TiZr₃Hf₃N₇ (I4mm), C dopant on a N site (site 5 of 7), with 14.3% carbon by optB88-vdW -> density of states within about 0.4 eV of the Fermi level 0.331 states/eV per atom
Ga₂PdPtCa (I4̄m2), neutral vacancy on the Pd sublattice, 25-site supercell by r²SCAN -> density of states within about 0.4 eV of the Fermi level 0.425 states/eV per atom
Ag4Cu3 (I4mm) by PBEsol -> density of states within about 0.4 eV of the Fermi level 0.281 states/eV per atom
GaAu₂PdSc₄ (R3̄m), neutral Pd antisite on the Au site, 32-site supercell by HSE06 -> density of states within about 0.4 eV of the Fermi level 0.489 states/eV per atom
CuMg₄O₅ (I4/m) by v2-sregTM -> density of states within about 0.4 eV of the Fermi level 0.188 states/eV per atom, spin polarisation near the Fermi level -88.75 %, largest spin moment on one atom 0.625 μB
CrWNb₂C₂ (P4mm), neutral C interstitial, 24-site supercell by HISS+SOC -> density of states within about 0.4 eV of the Fermi level 0.361 states/eV per atom
CoMnGe (P6₃/mmc) by HISS -> density of states within about 0.4 eV of the Fermi level 0.236 states/eV per atom, spin polarisation near the Fermi level -19.81 %, largest spin moment on one atom 3.900 μB; vs measured: ordered moment = 2.4 μB (hexagonal Ni2In-type, for Mn, NMR)
Sc₄CSe₃ (Cmmm), Mo dopant on a Sc site (12-fold site), 1 in every 16 substituted by LDA -> density of states within about 0.4 eV of the Fermi level 0.402 states/eV per atom
BiZr (P4/nmm) by EV93 -> density of states within about 0.4 eV of the Fermi level 0.593 states/eV per atom
ordered Hf₁.₅Zr₀.₅CN (P4mm), neutral vacancy on the Hf sublattice (site 3 of 3), 32-site supercell by SCAN -> density of states within about 0.4 eV of the Fermi level 0.163 states/eV per atom
NiCo2Ge2 (P-6m2), Au substituting for Ni, 1 in 6 by r²SCAN+rVV10 (remark: not the ground state) -> density of states within about 0.4 eV of the Fermi level 0.538 states/eV per atom, spin polarisation near the Fermi level -37.51 %, net spin moment of the cell 16.85 μB, largest spin moment on one atom 1.796 μB
CrVB₂ (Amm2), Mo dopant on a vanadium site, 1 in every 7 substituted by HSE06 -> density of states within about 0.4 eV of the Fermi level 0.358 states/eV per atom
Sn₃Si₄Ge₇ (Imm2), Pb dopant on a Si site (site 4 of 4), 1 in every 8 substituted by PBEsol -> density of states within about 0.4 eV of the Fermi level 0.077 states/eV per atom
Ba₄AsSe₂ (Cmcm), Al dopant on an As site, with 25% aluminum by r²SCAN+D3(BJ)-ATM+SOC -> density of states within about 0.4 eV of the Fermi level 0.539 states/eV per atom
D03 GaFe₃, Si dopant on a Fe site (next to 8 Fe), with 16.7% silicon by AM05 -> density of states within about 0.4 eV of the Fermi level 0.924 states/eV per atom, spin polarisation near the Fermi level 17.61 %, net spin moment of the cell 2.691 μB, largest spin moment on one atom 2.279 μB
ordered SnSi₂.₅Ge₁.₅C₂ (Cm) by vdW-DF3-opt2 -> density of states within about 0.4 eV of the Fermi level 0.156 states/eV per atom
Ti5C4O (R-3m), neutral C vacancy (site 2 of 2), 40-atom cell by LDA -> density of states within about 0.4 eV of the Fermi level 0.343 states/eV per atom
Ti2WSi2 (P4/mbm), neutral W vacancy, 30-atom cell by r²SCAN+SOC -> density of states within about 0.4 eV of the Fermi level 0.458 states/eV per atom
Sc6As2Te3Se (C2/m), neutral Sc vacancy (next to 1 As, 2 Se and 3 Te), 36-atom cell by OFR2 -> density of states within about 0.4 eV of the Fermi level 0.478 states/eV per atom
Sn₂Cu₂Mg₂Sr (R3̄m), In dopant on a Mg site, 1 in every 8 substituted by r²SCAN+D3(BJ) -> density of states within about 0.4 eV of the Fermi level 0.239 states/eV per atom
YCa₂O₃ (C2/m) by r²SCAN -> density of states within about 0.4 eV of the Fermi level 0.184 states/eV per atom
Nb2V3Rh (P63/mmc) by PBEsol -> density of states within about 0.4 eV of the Fermi level 1.059 states/eV per atom
In₃Rh₂Sc₃ (P6̄2m) by r²SCAN -> density of states within about 0.4 eV of the Fermi level 0.585 states/eV per atom
Ir₂Si (Pnma) by LDA -> density of states within about 0.4 eV of the Fermi level 0.497 states/eV per atom